We ran perturbation theory (r2SCAN) on Ag₂MgGeTe₄ (No. 82) (temperature: 900, bands: hse06, carriers: holes, doping: 19) and found that its electronic permittivity, as AMSET was given it is 9.8.

When ZrPd₂Pt (No. 63) is calculated with r2SCAN, the volume is 16 Å³/atom.

When CuHgZnGaTe₄ (No. 82) (temperature: 300) is calculated with derived from AMSET without the carriers' screening of phonons (r2SCAN's bands fitted to HSE06's, with spin-orbit coupling), and from the phonons' Boltzmann equation (r2SCAN), the peak figure of merit with holes at 900 K for the lattice scaled from 300 K is 1.37.

We ran r2SCAN+U on CuPd₄O₅ (No. 40) and found that its density is 7.79 g/cm³ and its states at Fermi level is 0.055 per eV per atom.

We ran r2SCAN on CaNi₈F₂₄ (No. 200) and found that its formation energy is -2.2 eV/atom.

When WMo₃Re₄ (No. 25) is calculated with r2SCAN, the formation energy is 0.0 eV/atom.

We ran HSE06+D3 on SOF₂ (No. 14) and found that its computed band gap is 7.0 eV.

We ran r2SCAN on SrRhGa2Al4 (P4/mmm) and found that its resistivity at 300 K of a square wire 8 nm wide in r2SCAN is 22.3 μΩ cm.

When YCuO₃ (No. 62) is calculated with r2SCAN+U+rVV10, the computed Kane energy of the transition across the least direct gap is 0.00 eV and the computed height of the onset of absorption above the band gap is 0.25 eV.

We ran r2SCAN on Ca₆Mg(CO₃)₇ (No. 148) and found that its bulk modulus is 83 GPa.

We ran HSE06+D3 on WSe2 (P63/mmc) (remark: without LO-TO splitting) and found that its highest zone-center phonon frequency is 329 cm-1. In experiments on it, the highest zone-centre phonon is 310 cm⁻¹ (resonant Raman scattering).

We ran r2SCAN+rVV10 on Ca₂(O₂)F₂ (No. 12) and found that its bulk modulus is 95 GPa.